Compound	Symmetry	Case	measured	Method	Remark	Result
LaYSc2O6	P4/mmm	-	-	vdW-DF-cx	-	electron band mass 0.61 m0
In3AsSb2	P-3m1	-0.8% uniaxial strain along [0001]	-	r²SCAN	-	a 4.179 Å; c lattice constant 20.95 Å; density ρ 6.948 g/cm3; average nearest-neighbor distance 2.942 Å; smallest first-neighbour distance of antimony 2.998 Å; distance from Sb to its farthest first-shell neighbor 3.089 Å
Ba3CaSi2O9	P-3m1	-	-	MACE-MPA-0 (machine-learned potential)	-	mean atomic volume 13 Å3/atom
Fe2Pt3Ni7	C2/m	-	-	r²SCAN	-	bulk modulus B0 218 GPa
CsRbSn2O3	R-3m	+2.4% shear strain between [1-100] and [0001]	-	LDA	-	hole effective mass mh* harmonically averaged over directions 0.166 m0; strain energy 0.717 meV per atom; σ_shear 0.418 GPa
Be2SnGePAs3	P1	at 1 GPa	-	GGA-PBEsol	-	electron band mass 0.30 m0
Zr4HfSiN2	P-6m2	-1.2% biaxial strain in the (0001) plane	-	r²SCAN	-	N(E) within ~0.2 eV of EF 0.549 states/eV per atom; strain energy 4.637 meV per atom; average in-plane stress (σxx + σyy)/2 (tensile > 0) -3.711 GPa
Ga8P7Sb	I-42m	on the lattice of Ga8As7Sb	-	r²SCAN	-	average nearest-neighbor distance 2.463 Å; P-site bond length averaged over the 4 nearest neighbours 2.459 Å
B4NP2As	P3m1	at 2.5 GPa	-	r2SCAN0	-	calculated lowest direct bandgap 1.410 eV
Cu2ZnGeTe4	Ama2	-	-	GGA-PBEsol	-	mean atomic volume 27 Å3/atom
Zr2Co3Ni	R-3m	-	-	SevenNet-l3i5 (machine-learned potential)	-	second-order elastic constant C44 44.00 GPa; Poisson's ratio (Voigt–Reuss–Hill average) 0.369; longitudinal acoustic velocity (polycrystalline average) 5.390 km/s; polycrystalline transverse sound velocity 2.457 km/s; Debye temperature from elastic wave velocities 343.4 K
V2CoNiSi2	P-4m2	-	-	GGA-PBEsol	-	formation energy -0.5 eV atom⁻¹
Cu6SnMoS8	F-43m	+5.4% shear strain between [110] and [001]	-	GGA-PBEsol	-	hole effective mass mh* harmonically averaged over directions 0.421 m0; strain energy 5.503 meV per atom; σ_shear 1.699 GPa
Mg4CdSe2Te3	R3m	-	-	PET-OMat-S (machine-learned potential)	-	mean atomic volume 32 Å3/atom
Ag4CdHgSn2S4Se4	P1	at 1 GPa	-	HSE	-	calculated lowest direct bandgap 0.912 eV
1T-palladium ditelluride	-	+2.25% shear strain between [0001] and [1-100]	unstrained PdTe2 (P-3m1): band gap 0 eV (a metal, no gap)	GW (G0W0 from PBE)	-	calculated energy gap 0.0 eV
C12H12Br2Cl2CuN2	P-1	-1.5% biaxial strain in the (001) plane	-	r2SCAN+D4	-	calculated energy gap 1.3 eV
AgAuCaO2	C2/c	-	-	WC	-	electron band mass 0.94 m0
In3Al2N2P3	R3m	-	-	GGA-PBEsol	-	formation energy -0.2 eV atom⁻¹
Sn5S2Se2Te	R3m	-0.8% biaxial strain in the (10-10) plane	-	MACE-MPA-0 (machine-learned potential)	doubtful: the cells may differ in a second way, such as a distortion that only some of them made, so their differences needn't come from the stated change	mean atomic volume 28 Å3/atom
Cd6SSeTe4	P-3m1	-	-	MACE-MPA-0 (machine-learned potential)	-	bulk modulus B0 45 GPa
NbPt3	Pmmn	+0.5% biaxial strain in the (100) plane	unstrained NbPt3 (P21/m): volume 15.35 Å³/atom (diffraction)	r²SCAN	-	mean atomic volume 16 Å3/atom
ZnScAlSe2Te2	C2	-	-	evGW@r2SCAN	-	calculated energy gap 2.5 eV
SrZrN2	I-42d	at 3 GPa	-	r2SCAN-L	-	electron band mass 0.64 m0
PbFI	-	atomically thin sheet	-	HSE	-	calculated energy gap 3.2 eV
AgAuCu3In	P-3m1	P-3m1 order with 100% unlike pairs	-	r2SCAN+D3(BJ)-ATM+SOC	-	mean atomic volume 15 Å3/atom
La2NiPtO6	C2/m	spins 120° spiral	-	GGA-PBEsol	-	largest atomic spin magnetic moment 1.373 μ_B; total energy relative to the ferromagnetically initialised calculation -7.826 meV per Ni atom
Ba2InSbO6	P4/mmm	-	-	MACE-MPA-0 (machine-learned potential)	-	mean atomic volume 15 Å3/atom
Zr2Ti2C3	C2/m	+3% shear strain between [001] and [010]	-	r²SCAN	-	average nearest-neighbor distance 2.169 Å; smallest first-neighbour distance of zirconium 2.292 Å; distance from Zr to its farthest first-shell neighbor 2.411 Å
full-Heusler MnNi2Sb	-	-	-	WC	-	N(E) within ~0.2 eV of EF 0.551 states/eV per atom; mean Fermi speed 4.399 10⁵ m/s; spin polarization around the Fermi energy -11.96 %; largest atomic spin magnetic moment 3.502 μ_B
MgCd2Sn2Se5	R-3m	R-3m order with 20% unlike pairs	-	r²SCAN	-	calculated energy gap 0.0 eV
La2Ru3CoIn4	P-4m2	-	-	HSE12s	-	N(E) within ~0.2 eV of EF 0.387 states/eV per atom